DFT results

Q: What does PBEsol give for Ca<sub>3</sub>Zn<sub>2</sub>Ga in P4/mmm (+1% biaxial strain in the (100) plane)?
A: The volume per atom is 23.8 Å³/atom.

Q: What does BEEF-vdW give for Ba<sub>2</sub>NF in R-3m (at 8 GPa)?
A: The volume per atom is 20.9 Å³/atom.

Q: What does HSEsol give for NaLi<sub>2</sub>S<sub>9</sub> in Imm2?
A: The volume per atom is 19.8 Å³/atom.

Q: What does r²SCAN give for MgZnO2 in Pmmn (at 4 GPa)?
A: The volume per atom is 9.3 Å³/atom.

Task: estimate the PET-OMat-S (machine-learned potential) result for Co4Al2InGe in Pmmm.
Answer: volume per atom 12.7 Å³/atom

Q: What does PET-OMat-S (machine-learned potential) give for HfMoN<sub>2</sub> in Pmmn?
A: The volume per atom is 10.9 Å³/atom.

Task: estimate the PET-OMAD-S+D3(BJ) (machine-learned potential) result for In<sub>6</sub>WO<sub>12</sub> in R-3.
Answer: volume per atom 12.2 Å³/atom
Experiment gives it a volume of 12.19 Å³/atom (diffraction).

Task: estimate the LDA result for SrAl2S4 in I422 (+1.6% biaxial strain in the (110) plane).
Answer: volume per atom 22.4 Å³/atom